DFT results

Within B3LYP, monoclinic Mg3Cd4HgSe8 in Pm (biaxial ε∥ = +1%, (010) plane) is found to have a calculated smallest valence-to-conduction band gap at the same k-point of 2.163 eV.
cubic GeSi5N8 in F-43m was studied in PBEsol, where its calculated smallest valence-to-conduction band gap at the same k-point equals 3.469 eV.
tetragonal SrHBr in P4/nmm (lattice fixed to that of SrHI) was studied in HSE06@PBE, where its calculated smallest valence-to-conduction band gap at the same k-point equals 4.931 eV.
Within HSE06@PBE, trigonal Ba3SrNb2O9 in P-3m1 (biaxial ε∥ = +3%, (0001) plane) is found to have a calculated smallest valence-to-conduction band gap at the same k-point of 4.597 eV.
tetragonal NaMgAs in P4/nmm (biaxial ε∥ = -1.2%, (001) plane) was studied in PBE0@PBE, where its calculated smallest valence-to-conduction band gap at the same k-point equals 2.332 eV.
kieserite-type MgH2SeO5 in C2/c (uniaxial [010] strain of +3%) was studied in HSE06@PBE, where its calculated smallest valence-to-conduction band gap at the same k-point equals 5.393 eV.
monoclinic NaCuH2Se2 in C2 was studied in HSE03, where its calculated smallest valence-to-conduction band gap at the same k-point equals 3.203 eV.
rutile-type CoF2 was studied in HSE06, where its calculated smallest valence-to-conduction band gap at the same k-point equals 5.017 eV and its maximum local spin moment equals 2.630 μB. Experimentally, it has an ordered moment of 2.57 μB (rutile, powder, for Co, neutron diffraction).
Within GLLB-SC, Si3As4 in P31c is found to have a calculated smallest valence-to-conduction band gap at the same k-point of 0.658 eV.
tetragonal CaCdF4 in P4/mmm was studied in MS2, where its calculated smallest valence-to-conduction band gap at the same k-point equals 4.529 eV.
Within PBEsol, rhombohedral La2PbSnO6 in R-3 is found to have a calculated smallest valence-to-conduction band gap at the same k-point of 2.906 eV.
Within GW (G₀W₀@PBE), ScNbO4 in P-4m2 is found to have a calculated smallest valence-to-conduction band gap at the same k-point of 3.325 eV. As measured, ScNbO4 (P2/c) has an optical gap of 4.8 eV (from a fit with excitons, not a Tauc plot, at room temperature, by diffuse reflectance, on a powder).
monoclinic Ga4Se3Te3 in C2 was studied in HSE06@PBE, where its calculated smallest valence-to-conduction band gap at the same k-point equals 1.172 eV.
Within r²SCAN, orthorhombic SbGaS2Te in Imm2 (remark: doubtful: the gap is so narrow that the bands may be crossed or inverted) is found to have a calculated smallest valence-to-conduction band gap at the same k-point of 0.107 eV.
cubic SbK3 was studied in HSE03, where its calculated smallest valence-to-conduction band gap at the same k-point equals 1.163 eV. Experiment gives it a band gap of 1.4 eV (cubic, p-type photocathode).
Within r²SCAN0, tetragonal YSc4GaN6 in P4mm (uniaxial [001] strain of +2%) is found to have a calculated smallest valence-to-conduction band gap at the same k-point of 1.952 eV.
Within r²SCAN, Li2BaSrF6 in P4/mmm is found to have a calculated smallest valence-to-conduction band gap at the same k-point of 7.445 eV.
tetragonal BaAg2Se2 in I4/mmm (biaxial ε∥ = -1%, (001) plane) was studied in WC, where its calculated smallest valence-to-conduction band gap at the same k-point equals 0.661 eV.
Within PBE0, monoclinic MgSnSi2O7 in C2 is found to have a calculated smallest valence-to-conduction band gap at the same k-point of 5.883 eV.
Li8GeO6 in R-3 (on the lattice of Li8SnO6) was studied in r²SCAN+rVV10, where its calculated smallest valence-to-conduction band gap at the same k-point equals 4.306 eV.
trigonal GaAlN2 in P3m1 was studied in SCAN, where its calculated smallest valence-to-conduction band gap at the same k-point equals 3.137 eV.
monoclinic Ga2AsP in P21/m was studied in HSE06@PBE, where its calculated smallest valence-to-conduction band gap at the same k-point equals 1.043 eV. In experiments on GaP0.5As0.5 (alloy, F-43m), the smallest direct gap is 2.04 eV (polycrystal, 1e+17 carriers per cm³, 300 K, electroreflectance).
monoclinic Sr2HfZrO6 in P21/c (biaxial ε∥ = +1.6%, (001) plane) was studied in PBE, where its calculated smallest valence-to-conduction band gap at the same k-point equals 3.730 eV.
Within HSE06+D3(BJ), a nanosheet of GeSnI4 (-0.75% in-plane biaxial strain) is found to have a calculated smallest valence-to-conduction band gap at the same k-point of 3.034 eV.